{"formula": "PdSn", "sg": "P63/mmc, no. 194", "case": "(11-20) slab, slab thickness = 6.1 Å", "xc": "PBEsol", "near-Fermi-level density of states (DOS, window half-width ≈ 0.2 eV) [states/eV per atom]": 0.453}
{"formula": "AgAlTe2 (silver aluminum telluride)", "case": "(010)-cut slab, parent-cubic {110} orientation, with a thickness of about 9 Å", "xc": "HSE06", "remark": "doubtful: this k-mesh is coarse for a metal", "VBM depth below vacuum [eV]": 5.3}
{"formula": "Ta2MoGe2Si4", "sg": "C2, no. 5", "case": "neutral missing Si atom (VSi) (next to 2 Ge, 3 Mo, 3 Si and 2 Ta), calculated in a cell of 27 atoms", "xc": "LAK", "near-Fermi-level density of states (DOS, window half-width ≈ 0.4 eV) [states/eV per atom]": 0.304}
{"formula": "BeCdHgTe3", "sg": "Cm, no. 8", "case": "(010) slab, slab thickness = 8.7 Å", "xc": "r²SCAN", "surface energy per unit area [J/m²]": 0.2}
{"formula": "MgPtPdAu", "sg": "Pmmm", "case": "neutral Au vacancy, 32-atom cell", "xc": "r²SCAN", "average nearest-neighbor outward relaxation at the defect site [Å]": -0.057, "greatest distance moved by any host atom [Å]": 0.091}
{"formula": "Hf6CN", "sg": "P-31c, no. 163", "case": "Pb at the Hf position (PbHf), substituted fraction x = 1/24", "xc": "optB88-vdW", "remark": "doubtful: it includes the strain energy of another functional's geometry", "substitution energy E_sub [eV]": 2.2}
{"formula": "Rb2OsO4", "sg": "I-42m, no. 121", "xc": "PBEsol", "second-order elastic constant C44 [GPa]": 2.17, "ν (Hill average)": 0.399, "polycrystalline P-wave velocity [km s⁻¹]": 2.233, "shear sound speed (polycrystalline) [km s⁻¹]": 0.916, "Debye temperature derived from elastic moduli [K]": 106.2}
{"formula": "AsP", "sg": "P21/m, no. 11", "case": "freestanding sheet, 2-layer-thick film", "xc": "HSE06+D3(BJ)", "computed lowest direct bandgap [eV]": 1.734, "experiment": "bulk AsP (alloy, Cmce): band gap 0.23 eV (FTIR absorption)"}
{"formula": "Ca3Cu3Ga6Sn2Si", "sg": "C2, no. 5", "xc": "r²SCAN", "near-Fermi-level density of states (DOS, window half-width ≈ 0.4 eV) [states/eV per atom]": 0.218}
{"formula": "SrNiF4", "sg": "Cmc21", "case": "(010) surface, 21.5 Å film", "xc": "HSE06", "remark": "not the ground state", "VBM depth below vacuum [eV]": 7.8}
{"formula": "Ge3SiC4", "sg": "Cm", "case": "(010) surface, 13.0 Å film", "xc": "LDA", "work function Φ [eV]": 5.0}
{"formula": "Cu3Si2", "sg": "R-3m, no. 166", "case": "(10-11) slab, slab thickness = 9.3 Å", "xc": "r²SCAN", "⟨d_NN⟩ [Å]": 2.406, "slab thickness between the outermost nuclei [Å]": 8.720, "separation of the closest pair of atoms [Å]": 2.343}